First-principles data

rev-vdW-DF2 predicts that Hf2TiS6 (space group R-3) (at 2 GPa) has a strong-absorption edge at α = 10 × 10⁴ cm⁻¹ of 1.208 eV, a reflectivity at 589 nm of 44.87 %, a real refractive index (589 nm) of 3.410, an extinction coefficient at 589 nm of 2.301, a real refractive index (193 nm) of 2.191 and an extinction coefficient at 193 nm of 1.755. r²SCAN predicts that WPd2Au (space group R-3m) has an average volume per atom of 15.7 Å^3/atom. r2SCAN+D3(BJ) predicts that C4H8N10O8 (space group P-1) (at 2 GPa) has an average volume per atom of 8.7 Å^3/atom. As measured, C4H8N10O8 (P-1) at ambient pressure has a volume of 9.79 Å³/atom (296 K, diffraction). HSE06 gives InGa2AlAs4 (space group I-4) a θD from elastic constants of 330.7 K. HSE06@PBE gives Ge3Si (space group C2/m) (+1% uniaxial strain parallel to [100]) a theoretical minimum direct band gap of 1.122 eV. PBEsol gives Ti3CoS6 (space group R3) (ordered, space group R3, 55% unlike pairs) a net magnetization of 0.20 Bohr magnetons per atom. In experiments on Ti3CoS6 (phase not stated), the saturation moment per atom is 0.05 μB (saturation moment, per intercalated metal atom). PET-OMAD-S (machine-learned potential) gives AgAlTiS4 (space group C2) an average volume per atom of 22.0 Å^3/atom. PBEsol gives V3PtB4 (space group Pmmm) (+1.5% biaxial strain parallel to (001)) an average volume per atom of 9.5 Å^3/atom. r2SCAN+D3(BJ) predicts that C6H22Br4N2Sn (space group P-1) (at 4 gigapascals) has a lattice parameter a of 6.256 Å, a unit-cell parameter b of 7.303 Å, a unit-cell parameter c of 7.690 Å, a mass density of 2.809 g/cm³, a nearest-neighbor distance averaged over all atoms of 1.236 Å and a minimum first-shell coordination distance d_min of N of 1.031 Å. MACE-MPA-0 (machine-learned potential) predicts that Nb2MoCo6Al3 (space group P4/mmm) has an elastic constant C44 of 101.6 GPa, a Poisson's ratio (Hill) of 0.302, a longitudinal acoustic velocity (polycrystalline average) of 6.662 km s⁻¹, a shear sound speed (polycrystalline) of 3.548 km s⁻¹ and a θD from elastic constants of 505.0 K. PET-MAD-S 1.6 (machine-learned potential) gives Rb2TaNbO6 (space group Imm2) (shear strain of +3.38% between the [010] and [100] directions) a strain energy per atom of 4.755 meV/atom and a stress in shear of 3.316 GPa. PBEsol gives Ba2LiAg3Al4 (space group P-4m2) a density of states within about 0.2 eV of the Fermi energy of 0.640 states/eV per atom.